compound	symmetry	system	theory	remark	result	lab value
TaMo2B2	P4/mbm, tetragonal	+1.6% biaxial strain parallel to (001)	GGA-PBEsol	doubtful	elastic strain energy 11.10 meV/atom	-
orthorhombic copper cadmium germanium sulfide	-	uniaxial strain ε = -1.6% along [001]	sX-LDA	-	computed E_gap 1.84 eV	unstrained Cu2CdGeS4 (orthorhombic wurtzite-like, Pmn21): band gap = 2.05 eV (quoted from earlier experiment)
AgInSe2	R-3m	-	GGA-PBEsol	-	mean density of states in a window of roughly ±0.2 eV centred on E_F 0.361 states/eV per atom; mean magnitude of the group velocity on the Fermi surface 4.811 10⁵ m/s	-
YFeB	P4/nmm, tetragonal	-	PBEsol+SOC	-	mean density of states in a window of roughly ±0.2 eV centred on E_F 1.019 states/eV per atom; maximum local spin moment 0.751 μ_B; largest absolute orbital contribution to an atom's magnetic moment 0.021 μ_B	-
PdAg2Se	Cmcm, orthorhombic	-	GGA-PBEsol	-	ΔE_f -0.11 eV per atom	-
3R-copper indium oxide	-	-	GGA-PBEsol	without LO-TO splitting	highest optical phonon frequency at Γ 655 1/cm	highest zone-centre phonon = 678 cm⁻¹ (3-layer polytype, powder, Raman)
V6SnSb	Pm-3, cubic	-	HISS	doubtful: the cells may be in different spin or electronic states, so their differences needn't come from the stated change	mean density of states in a window of roughly ±0.2 eV centred on E_F 0.451 states/eV per atom	-
ordered Zr0.25Ti1.75N	Amm2, orthorhombic	uniaxial strain ε = +0.8% along [100]	PET-OMat-S (machine-learned potential)	-	volume 13.0 Å3/atom	-
TiNb5Ga2C2	Amm2, orthorhombic	-	r²SCAN	-	Debye temperature derived from elastic moduli 499.9 K	-
Zr2MoGe6	C222, orthorhombic	-	GGA-PBEsol	without LO-TO splitting	highest optical phonon frequency at Γ 264 1/cm	-
ZrPtSe3Te	Cm, monoclinic	-	r2SCAN+D3(BJ)	-	ΔE_f -0.84 eV per atom	-
SrCa6	R-3	-	GGA-PBEsol	-	ΔE_f 0.02 eV per atom	-